AgIn2 [R3m], +0.75% uniaxial strain along [11-20]; LDA (remark: doubtful: the cells may differ in a second way, such as a distortion that only some of them made, so their differences needn't come from the stated change); volume per atom: 21.6 Å³ per atom [experimental value: unstrained AgIn2 (I4/mcm): volume = 22.17 Å³/atom (diffraction)]
tin hafnium nitride SnHf$_2$N$_4$ [Imma]; PBE; volume per atom: 13.6 Å³ per atom
sodium nickel chloride Na$_2$NiCl$_4$ [I4$_1$/amd], spins alternating (001) planes; PBEsol; volume per atom: 22.6 Å³ per atom
C1 N1 Nb1 W1 [Pmm2]; PBE; volume per atom: 10.8 Å³ per atom
antifluorite Mg$_2$Sn [Fm$\bar{3}$m]; PET-OMat-S (machine-learned potential); volume per atom: 26.3 Å³ per atom [experimental value: volume = 25.73 Å³/atom (diffraction)]
sodium lanthanum tin oxide NaLaSn$_2$O$_6$ [P4/mmm], at 12 GPa; r²SCAN+SOC; volume per atom: 12.4 Å³ per atom
Cd1 S1 Se1 Zn1 [P3m1]; PBEsol; volume per atom: 23.4 Å³ per atom
C2 N2 Ti3 V1 [R3m]; GFN1-xTB (tight binding); volume per atom: 9.0 Å³ per atom
Ru2Ir2Co [R3m], +1.5% uniaxial strain along [0001]; PET-OMat-S (machine-learned potential); volume per atom: 13.7 Å³ per atom
Ba1 O3 Si1 [Amm2]; MACE-MPA-0 (machine-learned potential); volume per atom: 14.0 Å³ per atom
silver copper gallium selenide AgCuGa$_2$Se$_4$ [I$\bar{4}$], +2% biaxial strain in the (001) plane; PET-MAD-S 1.6 (machine-learned potential); volume per atom: 23.6 Å³ per atom
intermetallic TiMoRu$_3$Ni$_3$ [P4mm]; PBEsol; volume per atom: 12.7 Å³ per atom
wurtzite InP; r²SCAN; volume per atom: 25.7 Å³ per atom [experimental value: InP (F-43m): volume = 25.27 Å³/atom (diffraction)]
PbCd2F6 [I4/mmm]; PBEsol; volume per atom: 14.6 Å³ per atom
Al2 B3 Ga1 N6 [Amm2], at 3 GPa; PET-OMAD-S+D3(BJ) (machine-learned potential); volume per atom: 10.1 Å³ per atom
alpha-Sn [Fd-3m]; LDA; volume per atom: 34.4 Å³ per atom [experimental value: volume = 34.19 Å³/atom (diffraction)]
SrCu2Ga [R-3m]; PET-OMat-S (machine-learned potential); volume per atom: 21.2 Å³ per atom [experimental value: volume = 20.96 Å³/atom (diffraction)]
F5 Li2 O1 V1 [P3$_1$]; PBE+U; volume per atom: 10.6 Å³ per atom
hafnium titanium silicide HfTi$_3$Si$_4$ [Pmmm]; PBEsol; volume per atom: 14.9 Å³ per atom
vanadium silicide V$_3$Si [P6$_3$/mmc]; PBEsol; volume per atom: 12.8 Å³ per atom [experimental value: V3Si (Pm-3n): volume = 13.03 Å³/atom (diffraction)]
ScGaAl2N4 [Pm], +4.5% biaxial strain in the (010) plane; PBEsol; volume per atom: 12.3 Å³ per atom
NbWSi2 [Pmmm], at 3 GPa; r²SCAN; volume per atom: 14.7 Å³ per atom
lutetium niobium oxide LuNbO$_4$ [P$\bar{4}$m2]; r²SCAN; volume per atom: 11.2 Å³ per atom
Ni1 Se1 Te1 [P3m1]; PBE+D3(BJ); volume per atom: 19.3 Å³ per atom
HfTiV2O8 [Pm], +0.8% biaxial strain in the (010) plane; PET-OMat-S (machine-learned potential); volume per atom: 17.8 Å³ per atom
yttrium scandium gallium nitride Y$_2$ScGaN$_4$ [R$\bar{3}$m]; revPBE; volume per atom: 12.9 Å³ per atom
low quartz (SiO$_2$); PBEsol+D3(BJ); volume per atom: 12.3 Å³ per atom [experimental value: volume = 12.56 Å³/atom (298 K, diffraction)]
PtPdHg2 [C2/m]; PBE; volume per atom: 18.7 Å³ per atom
intermetallic TmTb$_2$CrNi$_2$ [Pnma]; PBE; volume per atom: 21.1 Å³ per atom
yttrium aluminum oxide YAlO$_3$ [R$\bar{3}$c]; SevenNet-l3i5 (machine-learned potential); volume per atom: 10.4 Å³ per atom [experimental value: YAlO3 (P63/mmc): volume = 12.34 Å³/atom (diffraction)]
tungsten molybdenum chromium nitride W$_2$MoCrN$_4$ [P$\bar{3}$m1], -2% uniaxial strain along [0001]; PBEsol (remark: doubtful); volume per atom: 9.4 Å³ per atom
thortveitite-type Mg2As2O7 [C2/m], +2% biaxial strain in the (001) plane; PBEsol; volume per atom: 12.3 Å³ per atom [experimental value: unstrained Mg2As2O7 (C2/m): volume = 11.77 Å³/atom (diffraction)]